CaMnSi2O6 [C2] was studied in DFT-r2SCAN, where its largest local moment equals 4.19 μ_B, its volume magnetization μ_0M equals 0.00 T and its energy gain of the FM state over the most stable alternative spin configuration equals -17 meV per magnetic atom.

Within DFT-r2SCAN, Li4CoRuO6 [C2, No. 5] is found to have a net spin moment of 0.00 μ_B/atom.

K4SBr2 [R-3m, No. 166] was studied in G0W0 from r2SCAN, where its calculated minimum direct gap minus fundamental gap from G0W0, excluding exciton binding equals 0.02 eV.

Within DFT-PBE, Rb2MnCrO4 [I-4, No. 82] is found to have an E_f of -1.69 eV per atom.

Within DFT-r2SCAN, orthorhombic PbBr2 is found to have a high-frequency dielectric constant ε_∞ (r2SCAN) of 5.56.

Within DFT-PBE, Y4Co5 [C2/m, No. 12] is found to have a calculated density of 6.35 g/cm^3, an E_hull (compound itself excluded from the hull) of -2 meV/atom, a cohesive energy (E_coh) of 4.85 eV per atom and a total density of states (TDOS) at E_F of 0.80 per eV per atom.

TlPdCl3 [Cmcm, No. 63] was studied in DFT-HSE06, where its net spin moment equals 0.00 μ_B/atom.

In experiments on KInSe2 (C2/c), the band gap is 2.71 eV (film, UV/visible spectroscopy). Within DFT-PBE, KInSe2 [I4/mcm, No. 140] is found to have a calculated smallest valence-to-conduction band separation at the same k-point of 1.72 eV.

Within DFT-r2SCAN, CuMnO3 [P-1, No. 2] is found to have a calculated density of 5.74 g/cm^3, an E_hull (compound itself excluded from the hull) of 6 meV/atom and a cohesive energy (E_coh) of 4.63 eV per atom.

Measurements on CaH2 (Pnma) find a density of 1.902 g/cm³ (298 K) and a cohesive energy of 2.75 eV per atom. Within DFT-PBE, CaH2 [Fm-3m, No. 225] is found to have a calculated density of 1.75 g/cm^3 and a cohesive energy (E_coh) of 2.69 eV per atom.

Within r2SCAN+U, CoMn2ReO6 [P-1, No. 2] is found to have a net spin moment of 0.20 μ_B/atom.

As measured, LiMnO2 (orthorhombic, Pmmn) has a density of 4.2 g/cm³. Within r2SCAN+U, LiMnO2 [Cm, No. 8] is found to have a calculated density of 3.89 g/cm^3.